- TaW4S9Te (R3m), neutral F interstitial, 45-atom supercell, referenced to the pure elements: HSE06 (remark: doubtful: it includes the strain energy of another functional's geometry) formation energy 0.17 eV
- Cd6SSe2Te3 (P-4m2), neutral S self-interstitial, supercell of 24 atoms: HSE06 maximum change in position of a host atom 1.155 Å
- barium metatitanate(001) slab (C2/c), 11.9 Å thick layer: r²SCAN+D3(BJ)-ATM ionization energy 5.77 eV
- MnCu3Te4 (P-43m): HSE12 maximum atom-resolved spin moment 4.114 μ_B
- orthorhombic strontium tin oxide (Pnma), S on the O site (5-fold site), 1 out of 24: M08-SO theoretical width of the largest electronic gap close to EF 5.610 eV, theoretical energy separation between the highest filled and lowest empty states 5.610 eV [expt.: undoped SrSnO3 (Pnma): band gap 4.1 eV]
- ZrCoGe (P4/nmm): TM electronic density of states near the Fermi level (within about 0.2 eV) 0.799 states/eV per atom
- Co3Cu4(11-20) slab (R3m), 5.0 Å thick layer: PBEsol specific surface energy 2.33 J/m^2
- TiMo7 (P4/mmm), neutral Mo vacancy (site 3 of 4), 32-atom cell, Mo-rich: HSE06 (remark: doubtful: it includes the strain energy of another functional's geometry) formation energy 4.55 eV
- ordered Cu3In0.5Ga0.5 (P-6m2), Pd on the Cu site (site 1 of 2), 1 out of 36: PET-OMat-S (machine-learned potential) substitutional energy -0.73 eV
- IrRh2Co2Ni3 (Fmmm): MACE-MPA-0 (machine-learned potential) formation energy from the elements 0.05 eV atom⁻¹
- NaNiO6I(11-20) slab (P312), 7.4 Å thick layer: HSE06 EA 5.92 eV
- Nb2CuC MAX phase, Mo on the Nb site, 1 out of 16: HSE06 electronic density of states near the Fermi level (within about 0.4 eV) 0.489 states/eV per atom
- PdAuCu3(001) slab (C2/c), 4.3 Å thick layer: WC (remark: doubtful: it includes the strain energy of another functional's geometry) specific surface energy 1.75 J/m^2
- NiAgCu4(10-10) slab (P-3m1), 6.7 Å thick layer: r2SCAN (remark: doubtful) electronic density of states near the Fermi level (within about 0.2 eV) 0.440 states/eV per atom
- K2NbRuO6 (Fm-3m), N on the O site, 1 out of 24: r2SCAN electronic density of states near the Fermi level (within about 0.4 eV) 0.429 states/eV per atom
- NaAlSe2 (C2/c), (010) surface, 8.8 Å film: MS1 (remark: doubtful: it includes the strain energy of another functional's geometry) specific surface energy 0.12 J/m^2
- CsRbSb2S4 (C2): HSE06 minimum interatomic distance 2.417 Å
- La4Zn3Ga(11-20) slab (R-3m), 10.4 Å thick layer: HISS (remark: doubtful: it includes the strain energy of another functional's geometry) specific surface energy 0.81 J/m^2
- Cd4ZnTe5 (I-4), (100) surface, 10.1 Å film: PBEsol ionization energy 5.11 eV
- WCr4(110) slab (I4/m), 13.7 Å thick layer: LDA electron work function 4.14 eV
- HBiSe2O6 (Cmc21), Mg on the Bi site, 1 out of 4: rVV10 lattice parameter a 5.666 Å, length of lattice vector b 6.970 Å, c-axis lattice parameter 17.03 Å, mean distance between the dopant and its 5 nearest neighbours 2.067 Å, relative change in mean atomic volume -2.410 %
- Zr2NbSe6, I on the Se site (next to 1 Nb and 2 Zr) in a sheet, 1 out of 18: rev-vdW-DF2 (remark: doubtful) electron work function 5.06 eV
- Ta3V (Fm-3m), (110) surface, 9.1 Å film: PBEsol specific surface energy 2.53 J/m^2
- Ti3Co5B2 (P4/mbm), neutral Co-on-B antisite, 40-atom cell: r2SCAN electronic density of states near the Fermi level (within about 0.4 eV) 0.501 states/eV per atom